Simulation summary

At the DFT (PBEsol) level, AgCuS (space group No. 194) shows a formation energy of -0.05 eV per atom. At the BLYP+D3 level, rock-salt CaO (remark: without LO-TO splitting) shows a highest zone-center phonon frequency of 286 cm⁻¹. In the lab, CaO (Fm-3m) shows a highest zone-centre phonon of 295 cm⁻¹ (infrared dielectric response). At the r2SCAN+rVV10 level, ScTiO (space group No. 129) shows a formation energy of -2.17 eV per atom. According to DFT (r2SCAN), Heusler MnFe₂Si (remark: without LO-TO splitting) has a highest zone-center phonon frequency of 355 cm⁻¹. According to r2SCAN+SOC, Ag₄Pt₂GaGe (space group No. 187) (at the lattice parameters of Mg₄Pt₂GaGe) has a density of states within about 0.2 eV of the Fermi level of 0.413 states/eV per atom. At the PET-OMat-S (machine-learned potential) level, SiGe₄C (space group No. 156) (under 6 GPa) (remark: without LO-TO splitting) shows a highest zone-center phonon frequency of 645 cm⁻¹. At the r2SCAN+rVV10 level, ZrTaSn2S4Se4 (space group C2/m) shows a formation energy of -0.91 eV per atom. At the r2SCAN+D3(BJ)-ATM level, LiTaSe3 (space group R3c) shows a mean electron effective mass of 0.42 electron masses.